formula & symmetry & system & method & remark & volume [Å³ per atom] & lab value \\
\hline
Zn$_3$WN$_4$ & I-42m & -1% biaxial strain in the (100) plane & DFT-LDA & - & 12 & - \\
SrLaCu2P2 & P-3m1 & - & DFT-LDA & - & 19 & - \\
MgCN$_2$ & Pnma & - & r²SCAN & - & 11 & - \\
BeZn$_2$ & I4/mmm & - & r²SCAN & - & 12 & - \\
Er$_2$BiN$_2$ & I4/mmm & - & r²SCAN & - & 19 & - \\
MgBe$_2$SeS$_2$ & Cc & +2.4% uniaxial strain along [001] & HSE & - & 18 & - \\
CuTlO2 & R-3m & - & HSE & - & 15 & - \\
VNO$_5$ & P4/nmm & - & PBEsol+U+D3(BJ)-ATM & - & 10 & - \\
SrAl$_2$Bi$_2$ & P6$_3$/mmc & - & GGA-PBEsol & - & 32 & - \\
half-Heusler TiPtGe & F-43m & - & SCAN & - & 17 & - \\
Ti$_3$S$_3$Se$_2$Te & R3 & at 0.5 GPa & rVV10 & - & 22 & - \\
MgZnO2 & P-3m1 & at 5 GPa & GGA-PBEsol & - & 9 & - \\
hexagonal La$_2$O$_3$ & P-3m1 & - & optB88-vdW & - & 17 & La2O3 (Ia-3): volume = 18.62 Å³/atom (diffraction) \\
AgAlSe$_2$ & P3m1 & - & GGA-PBEsol & - & 21 & AgAlSe2 (I-42d): volume = 23.83 Å³/atom (diffraction) \\
GePb$_2$Si$_2$C$_4$Sn & P1 & +0.5% uniaxial strain along [001] & PET-MAD-S 1.6 (machine-learned potential) & - & 16 & - \\
Ba3Sn2O7 & Cmmm & -1% biaxial strain in the (001) plane & rigid-ion Morse (force field) & - & 15 & - \\
KNaLiAsS$_4$ & I-4 & - & r²SCAN & - & 24 & - \\
Zn3CdAt8 & P-3m1 & - & HSE06+D3 & - & 37 & - \\
PtAu & Pm-3m & - & AM05 & - & 16 & - \\
Co$_2$SbAsS$_2$ & P2$_1$ & - & MS1 & - & 15 & - \\
AlGa$_3$N$_3$As & Cm & - & GGA-PBEsol & - & 14 & - \\
PdNi$_2$Ga & P4/mmm & -0.8% biaxial strain in the (110) plane & HSEsol & - & 12 & - \\
NbB$_4$ & P6$_3$/mmc & - & r²SCAN & - & 9 & - \\
NH4I & Imm2 & - & r²SCAN & - & 16 & - \\
TaWAl & Fmm2 & - & HISS & - & 16 & - \\
ZnSnP$_2$ & P-4m2 & -1% biaxial strain in the (001) plane & MS2 & - & 22 & - \\
GaAlO3 & R-3 & - & DFT-LDA & - & 9 & - \\
V2ZnN & R-3m & - & r2SCAN+D3(BJ)-ATM & - & 11 & - \\
FeGa$_2$Te$_4$ & P-42m & - & MACE-MPA-0 (machine-learned potential) & not the ground state & 31 & - \\
SbInO$_3$ & Pnma & - & GGA-PBEsol & - & 13 & - \\
Cs2AgAuTe2 & P-6m2 & -1% uniaxial strain along [0001] & r2SCAN50 & - & 36 & - \\
GaAlB$_3$N$_5$ & R3m & at 10 GPa & BEEF-vdW & - & 8 & - \\